crystal & symmetry & system & theory & theoretical smallest direct gap [eV] & experiment \\
\hline
GeSe (germanium selenide) & Imm2 & (010) face, film 15.8 angstroms in thickness & hybrid DFT (HSE06) & 1.553 & bulk GeSe (Pnma): smallest direct gap = 1.15 eV (single crystal, room-temperature absorption) \\
NbSeSI2 & P-1 & sheet, 1 layer & HSE06+D3 & 2.466 & - \\